Task: estimate the r2SCAN+D3(BJ) result for C4H12Cl2PtS2 (P21/c) (at 1 GPa).
Answer: V/N 10.6 Å³ per atom

Q: What does PET-MAD-S 1.6 (machine-learned potential) give for Bi2 Nb1 Si2 Zr1 (P4mm, tetragonal) ([001] axis strained uniaxially by +2.4%)?
A: The V/N is 20.8 Å³ per atom.

Task: estimate the MACE-MPA-0 (machine-learned potential) result for S4 V5 (I4/m, tetragonal) ((100) biaxial strain, ε = +1.2%).
Answer: V/N 14.2 Å³ per atom
In the lab, unstrained S4 V5 (I4/m) shows a volume of 14.47 Å³/atom (diffraction).

Q: What does SevenNet-l3i5 (machine-learned potential) give for Ga1 Mg1 N3 Si1 (Cc, monoclinic) ((001) biaxial strain, ε = +1%)?
A: The V/N is 11.3 Å³ per atom.

Q: What does DFT (r2SCAN) give for Mn2 N1 (P-31m, trigonal) (parallel magnetic moments) (remark: doubtful)?
A: The V/N is 10.0 Å³ per atom.

Task: estimate the DFT-PBEsol result for Hf4MgC2As (P-6m2).
Answer: V/N 16.7 Å³ per atom

Q: What does r2SCAN+D4 give for CH3N3O2Se (P-1, triclinic) (under an applied pressure of 4 GPa)?
A: The V/N is 10.0 Å³ per atom.

Task: estimate the HSE06+D3 result for As1 Cl3 (R-3, rhombohedral) (under an applied pressure of 2 GPa).
Answer: V/N 26.6 Å³ per atom

Task: estimate the PET-OMAD-S (machine-learned potential) result for Cs6OSe2 (P-3m1).
Answer: V/N 36.4 Å³ per atom

Task: estimate the PET-OMat-S (machine-learned potential) result for Ni1 P2 U1 (P4/nmm, tetragonal).
Answer: V/N 15.8 Å³ per atom

Task: estimate the PET-OMAD-S (machine-learned potential) result for Ba1 Bi1 Br1 Ca1 (R-3m, rhombohedral) ([1-100] axis strained uniaxially by -1.5%).
Answer: V/N 38.3 Å³ per atom

Task: estimate the DFT (r2SCAN) result for NbRh2Zn (Fm-3m).
Answer: V/N 14.7 Å³ per atom

Q: What does MACE-MPA-0 (machine-learned potential) give for Be3 Cd3 S1 Se5 (Cm, monoclinic)?
A: The V/N is 22.6 Å³ per atom.

Task: estimate the SevenNet-0 (machine-learned potential) result for Au4 Cu5 Sc1 (C2/m, monoclinic).
Answer: V/N 15.3 Å³ per atom

Q: What does DFT (LDA) give for As2 Ni1 Sr1 W1 (I-4m2, tetragonal)?
A: The V/N is 19.0 Å³ per atom.

Task: estimate the HISS result for N3 W2 Zr2 (C2/m, monoclinic) ([100] axis strained uniaxially by +1.6%).
Answer: V/N 12.2 Å³ per atom